First-principles data

ScZrBi2 (10-10) (P-3m1, #164); r2SCAN; adsorption energy of whole NH3 in r2SCAN -1.21 eV
Al7Cr3Te14 (P3, #143); r2SCAN+rVV10; formation energy -0.5 eV per atom
FeAsO4 (P3_121, #152); r2SCAN+U; shear modulus 15 GPa; Young's modulus 37 GPa
AgHgZnGaSe4 (I-4, #82); DD-r2SCANH with spin-orbit coupling; excess of the least direct gap over the band gap by DD-r2SCANH 0.00 eV
Ga3Sn4Sb3O20 (Cmm2, #35); LDA; shear modulus 100 GPa; Young's modulus 259 GPa
Ca4Al2Sb2Se3 (C2/m, #12); r2SCAN; shear modulus 31 GPa; Young's modulus 76 GPa
AgAl5Se4S4 (F-43m, #216); HSE06; net magnetic moment 0.0 μB per atom
Pb4PtIr3O14 (011) (C2/m, #12); r2SCAN; surface energy 1.1 J/m²
MgSiTeO6 (P312, #149); r2SCAN; shear modulus 89 GPa; Young's modulus 222 GPa
CsPt5SnTe2 (Pmma); r2SCAN; shear modulus 23 GPa; Young's modulus 60 GPa
Ba7Cd2Te8 (R-3m, #166); r2SCAN+rVV10; calculated band gap 0.2 eV
Hf4TaN5 (I4/m), (001) surface; r2SCAN; work function 2.3 eV
SrMn(PO4)2 (C2/m, #12); r2SCAN+U; net magnetic moment 0.0 μB per atom
Ni3ZnB (Pm-3m, #221); r2SCAN; volume 11 Å³ per atom
Zr4BN2 (Cmcm, #63); r2SCAN; bulk modulus 199 GPa
Hf10TaNbSi20As4 (P-1, #2); r2SCAN; formation energy -0.6 eV per atom
RaRh2P4 (I4/mmm, #139); r2SCAN; net magnetic moment 0.0 μB per atom
Cs2Cd3Te4 (Ibam); HSEsol; volume 38 Å³ per atom [experimental value: volume 37.08 Å³/atom (diffraction)]
Ta3MoC4 (Pm-3m, #221); r2SCAN; formation energy -0.5 eV per atom
Ni5Zn3Ga2 (C2/m), slab: large; r2SCAN; adsorption energy of H by r2SCAN -0.62 eV; adsorption energy of CH3 by r2SCAN 0.71 eV; adsorption energy of H less that of CH3 by r2SCAN -1.32 eV
ZnReSiO2N2 (110) (Cm, #8); PBEsol (remark: may be polar); surface energy 1.8 J/m²
YZrAsS (R3m); PBEsol; density 5.92 g/cm³; energy above competing phases 77 meV/atom; states at Fermi level 0.03 per eV per atom
Cs8NbMo3O16 (P-1, #2); r2SCAN+U; density 4.30 g/cm³; energy above competing phases 24 meV/atom
KTi6Sb8 (P6/mmm, #191); r2SCAN+rVV10; volume 25 Å³ per atom
Pb3LaRhTi3O12 (R3, #146); r2SCAN; formation energy -2.5 eV per atom
Ni2W3O8 (P6_3mc, #186); r2SCAN+U; overpotential of oxygen evolution 2.88 V; free energy of the step from OH to O -0.62 eV; free energy of adsorbed OH -1.25 eV; distance from 1.6 eV of the free energy of the step from OH to O 2.22 eV
Cs4TaIn5P8 (I222, #23); r2SCAN+rVV10; net magnetic moment 0.0 μB per atom
Mg7Be15In2Te24 (P1); HSEsol; formation energy -0.6 eV per atom
Ba3Ge4 (P-4m2); r2SCAN+rVV10; density 5.44 g/cm³; energy above competing phases 81 meV/atom; cohesive energy 3.90 eV/atom; states at Fermi level 0.51 per eV per atom
HgGa2Se2 (R-3m, #166); DD-r2SCANH with spin-orbit coupling; excess of the least direct gap over the band gap by DD-r2SCANH 0.10 eV
C54 TiGe2; r2SCAN+rVV10; shear modulus 95 GPa; Young's modulus 228 GPa
LiBaCuSnS4 (I-4, #82); HSE06; calculated least direct gap 2.42 eV